hybrid DFT (HSE06) gives TlBaBr3 (Pnma) a computed VBM–CBM gap of 4.8 eV.

DFT (r2SCAN) predicts that ZrTi2Zn2 (I4/mmm) has a crystallographic density D_x of 6.23 g/cm³, a formation energy with respect to competing phases of 5 meV atom⁻¹, an E_coh of 3.83 eV atom⁻¹ and an electronic DOS g(E_F) of 0.69 per eV per atom.

PBEsol+DMFT at 1200 K, paramagnetic predicts that lithium cobalt silicate (I-4) (double counting: following, kelvin: 1200) has a charge gap of the paramagnetic DMFT solution of 4.6 eV, a maximum persistent local magnetic moment along one axis in the paramagnetic state (DMFT) of 2.9 μ_B and a largest instantaneous local magnetic moment along one axis from DMFT of 2.90 μ_B.

DFT (r2SCAN) predicts that Si2O3Br2 (R3) has a computed lowest direct bandgap of 5.29 eV.

DFT (r2SCAN) gives Cs5CoCl5F3 (P4mm) a volume per atom of 28 Å³ per atom.

DFT (r2SCAN) predicts that MnFe4Rh2 (I4/mmm) has a maximum local magnetic moment of 3.85 μ_B, a μ_0M of 2.18 T, an absolute DOS spin polarization at E_F of 32 % and an energy change from FM to the most stable non-FM ordering of 30 meV per magnetic atom.

r2SCAN+U predicts that Mn5CrO8 (C2/m) has a volume per atom of 11 Å³ per atom.

DFT (r2SCAN) gives InSb (P63/mmc) a crystallographic density D_x of 6.89 g/cm³, an E_coh of 2.49 eV atom⁻¹ and an electronic DOS g(E_F) of 0.48 per eV per atom. When InSb (zincblende, F-43m) is measured, the density is 5780 kg/m³, or 5.78 g/cm³ (298 K) and the cohesive energy is 2.8 eV per atom.

DFT (r2SCAN) predicts that Ba2P7Br (P2_1/m) has a shear elastic modulus of 17 GPa and an elastic modulus of 43 GPa.

DFT (PBE) gives Rb2LuCl5 (Fddd) a formation energy of -2.1 eV atom⁻¹.

PBEsol+DMFT at 600 K gives KCu3PdO6 (R-3m) (double counting: following, kelvin: 600) a percentage of magnetic-ion-derived states at the poorer edge of the DMFT gap E_g, reported as 0 if E_g is zero or set by a wide band of 0.0 %.

DFT (r2SCAN) gives Ca4Rh7As6 (Im-3m) a net spin moment of 0.0 μB/atom.

DFT (r2SCAN) gives α-sodium hexafluoroaluminate a volume per atom of 11 Å³ per atom. Experimentally, it has a volume of 11.79 Å³/atom (295 K, diffraction).

r2SCAN+rVV10 predicts that CoTiO3 (R-3) has a net spin moment of 0.0 μB/atom.

DFT (r2SCAN) predicts that Mn8Co3Ni5 (Pm-3m) has a net spin moment of 2.3 μB/atom.

r2SCANh predicts that SrAlSiH (P-3m1) has a formation energy of -0.5 eV atom⁻¹.

r2SCAN+rVV10 gives Tl2PbSnS4 (I-42m) a crystallographic density D_x of 6.73 g/cm³, a formation energy with respect to competing phases of 42 meV atom⁻¹ and an E_coh of 3.46 eV atom⁻¹.

DFT (r2SCAN) predicts that Ba3MgRe2O9 (P-3m1) has a formation energy of -2.6 eV atom⁻¹.

r2SCAN+rVV10 predicts that BaI2·2H2O (C2/c) has a crystallographic density D_x of 4.31 g/cm³ and an E_coh of 3.69 eV atom⁻¹. Experiment gives BaI2·2H2O (C2/c) a density of 4.205 g/cm³.

DFT (r2SCAN) gives YZrF7 (Cmcm) a crystallographic density D_x of 3.30 g/cm³, a formation energy with respect to competing phases of 59 meV atom⁻¹ and an E_coh of 5.95 eV atom⁻¹.

DFT (PBE) predicts that Li2ZrS3 (P2_1/m) has a formation energy of -1.5 eV atom⁻¹.

hybrid DFT (HSE06) predicts that KYF4 (P4/mmm) has a computed VBM–CBM gap of 8.8 eV.

r2SCAN+rVV10 gives iron vanadate (I4_1md) a formation energy of -2.1 eV atom⁻¹. In experiments on FeVO4 (P-1), the formation enthalpy is -277.72 kcal/mol (298 K).

DFT (r2SCAN) gives Bi2InO6 (P4_2/mnm) a volume per atom of 14 Å³ per atom.

hybrid DFT (HSE06) predicts that BaZnSi (P63/mmc) has a crystallographic density D_x of 4.70 g/cm³ and a formation energy with respect to competing phases of -47 meV atom⁻¹.

DFT (r2SCAN) gives Mn3PtBe (P2_12_12_1) a volume per atom of 14 Å³ per atom.

r2SCAN+rVV10 gives Mg5ZnAs4 (Pm) a formation energy of -0.7 eV atom⁻¹.

r2SCAN+U predicts that indium vanadate (Cmcm) (element: Li) has a max. Li insertion strain (fully filled) of 3.1 %, an average lithium insertion voltage of 2.25 V and a specific capacity Q at full Li insertion of 113 mAh/g.

r2SCAN+U+rVV10 gives W2Cl7 (P4_2/mmc) a maximum local magnetic moment of 1.84 μ_B, a μ_0M of 0.00 T and an energy change from FM to the most stable non-FM ordering of -40.2 meV per magnetic atom.

r2SCAN+rVV10 gives RbPbI3 (Cmcm) a volume per atom of 43 Å³ per atom.

DFT (r2SCAN) predicts that RaBaFeWO6 (I-4m2) has a net spin moment of 0.0 μB/atom.

DFT (r2SCAN) predicts that Ti3ZnGa3Al3 (Amm2) has a formation energy of -0.5 eV atom⁻¹.